Calculated properties

Task: estimate the r2SCAN+D3(BJ) result for monoclinic LiH4PCO3 (P2_1/c, no. 14) ([010] axis strained uniaxially by -1.2%) (remark: doubtful).
Answer: hole conductivity effective mass (directional harmonic mean) 4.364 m_e

Task: estimate the DFT (PBEsol) result for monoclinic HgAg2GeSe2Te2 (C2, no. 5).
Answer: V/N 28.5 Å3/atom

Task: estimate the DFT-LDA result for monoclinic Ag2Sb2SeS5 (Cm, no. 8) (under an applied pressure of 3 GPa).
Answer: DOS within ~0.2 eV of EF 0.492 states/eV per atom

Task: estimate the r2SCAN+rVV10 result for monoclinic Al5IrCoTa (P2, no. 3) (P2 ordering).
Answer: heat of formation -0.35 eV/atom

Task: estimate the BEEF-vdW result for rhombohedral Sb4S3 (R-3m, no. 166) (ε_biax = -1% in the (0001) plane).
Answer: E_strain 1.081 meV/atom and mean biaxial stress (tension positive) -0.608 GPa

Q: What does r2SCAN meta-GGA give for tetragonal Bi8NiZnRh2 (I4/mmm, no. 139)?
A: The DOS within ~0.4 eV of EF is 0.365 states/eV per atom.

Task: estimate the r2SCAN meta-GGA result for TaCd (Cmme).
Answer: DOS within ~0.2 eV of EF 0.448 states/eV per atom and Fermi-surface average of vF 5.515 10⁵ m/s

Q: What does Stillinger-Weber (force field) give for trigonal Zn5Se4Te (P3m1, no. 156) (remark: without LO-TO splitting)?
A: The top zone-centre optical mode is 330 1/cm.

Task: estimate the GFN1-xTB (tight binding) result for monoclinic GaAl3BP5 (Cm, no. 8) ([001] axis strained uniaxially by +1%).
Answer: V/N 19.7 Å3/atom

Task: estimate the r2SCAN+D3(BJ) result for monoclinic ScBr2I (C2/m, no. 12).
Answer: calculated VBM–CBM gap 2.77 eV

Task: estimate the r2SCAN meta-GGA result for rhombohedral GaS (R-3m, no. 166) ([11-20] axis strained uniaxially by -1.2%).
Answer: hole conductivity effective mass (directional harmonic mean) 0.510 m_e

Q: What does DFT (PBEsol) give for orthorhombic Co2FeTi2 (Immm, no. 71)?
A: The DOS within ~0.2 eV of EF is 1.232 states/eV per atom, the spin polarization ratio near the Fermi energy is -18.04 % and the maximum spin magnetic moment on a single atom is 1.464 μB.

Task: estimate the DFT-LDA result for reidite (ZrSiO4).
Answer: calculated lowest direct band-gap energy E_dir 4.202 eV

Q: What does DFT (PBEsol) give for tetragonal CuPt5P (P4/mmm, no. 123)?
A: The second-order elastic constant C33 is 338.7 GPa, the second-order elastic constant C44 is 75.84 GPa, the polycrystalline Poisson's ratio ν (Hill average) is 0.358, the longitudinal wave velocity of the polycrystalline aggregate is 4.500 km s⁻¹, the transverse wave speed cT in a polycrystalline solid is 2.117 km s⁻¹ and the Debye temperature from elastic wave velocities is 290.3 K.

When BaSbSe2F (P-1) is measured, the volume is 26.88 Å³/atom (293 K, diffraction).
Task: estimate the r2SCAN+D3(BJ) result for monoclinic BaSbSe2F (P2_1/c, no. 14).
Answer: V/N 27.6 Å3/atom

Q: What does DFT (PBEsol) give for tetragonal ZrHfO4 (P-4m2, no. 115) (ε_biax = +2.4% in the (001) plane)?
A: The V/N is 11.4 Å3/atom.

Q: What does PET-OMat-S (machine-learned potential) give for monoclinic Zn4BeMgS6 (Cm, no. 8)?
A: The V/N is 19.6 Å3/atom.

Task: estimate the optPBE-vdW result for tetragonal Mg2SiTe4 (I-42m, no. 121).
Answer: V/N 35.2 Å3/atom

Q: What does PET-MAD-S 1.6 (machine-learned potential) give for rhombohedral Pb4SnSe5 (R-3m, no. 166) ([1-100] axis strained uniaxially by +2.4%)?
A: The V/N is 29.4 Å3/atom.

Q: What does HSE06+D3 give for orthorhombic CBrN (Pmmn, no. 59) (ε_biax = -0.8% in the (010) plane)?
A: The calculated lowest direct band-gap energy E_dir is 6.515 eV, the E_strain is 0.472 meV/atom and the mean biaxial stress (tension positive) is -0.275 GPa.

Q: What does DFT (PBEsol) give for tetragonal CuMnYSb2 (I-4m2, no. 119) (remark: not the ground state)?
A: The V/N is 20.7 Å3/atom.

Q: What does MACE-MPA-0 (machine-learned potential) give for tetragonal AgTi2 (I4/mmm, no. 139) ([001] axis strained uniaxially by -0.75%)?
A: The V/N is 17.2 Å3/atom.

Q: What does HSE06 hybrid DFT give for orthorhombic CdBa2As2 (Ibam, no. 72) (under +3% shear between [001] and [010])?
A: The calculated lowest direct band-gap energy E_dir is 1.510 eV, the E_strain is 1.472 meV/atom and the shear stress τ is 0.476 GPa.

Q: What does DFT (PBEsol) give for tetragonal GaCr2Ta (P4/mmm, no. 123)?
A: The DOS within ~0.2 eV of EF is 0.999 states/eV per atom, the Fermi-surface average of vF is 2.503 10⁵ m/s, the spin polarization ratio near the Fermi energy is 38.66 % and the maximum spin magnetic moment on a single atom is 1.310 μB.

Q: What does HSE06 hybrid DFT give for orthorhombic Hf2CuCeN4 (Cmcm, no. 63)?
A: The DOS within ~0.4 eV of EF is 0.102 states/eV per atom, the spin polarization ratio near the Fermi energy is 51.39 % and the maximum spin magnetic moment on a single atom is 0.748 μB.

Task: estimate the HSE06 hybrid DFT result for Li6PO5I (F-43m) (+3% biaxial strain in the (001) plane, other dimensions held).
Answer: calculated VBM–CBM gap 6.53 eV

Task: estimate the r2SCAN+D3(BJ) result for monoclinic C2H3AuClN (P2_1/m, no. 11).
Answer: calculated VBM–CBM gap 3.69 eV

Q: What does r2SCAN meta-GGA give for In3B2P5 (R-3m)?
A: The DOS within ~0.2 eV of EF is 0.320 states/eV per atom.

Q: What does HSE06 hybrid DFT give for Na2CoF2Cl2 (C2/m) (spins up-down-up-down)?
A: The maximum spin magnetic moment on a single atom is 2.708 μB.

Task: estimate the r2SCAN meta-GGA result for Ni2Al (I4/mcm).
Answer: density ρ 6.713 g cm⁻³, average nearest-neighbour interatomic distance 2.346 Å, a 5.352 Å, lattice parameter c 4.987 Å and average distance from the Al site to its 10 nearest neighbors 2.403 Å

Q: What does r2SCAN meta-GGA give for tetragonal GaSc5Te4 (I4/m, no. 87) (under an applied pressure of 0.5 GPa)?
A: The a is 9.231 Å, the lattice parameter c is 5.797 Å, the density ρ is 5.411 g cm⁻³ and the average nearest-neighbour interatomic distance is 2.789 Å.

Task: estimate the r2SCAN meta-GGA result for Pb2LaBiO6 (C2/m) (on the lattice of Ba2LaBiO6).
Answer: calculated lowest direct band-gap energy E_dir 1.805 eV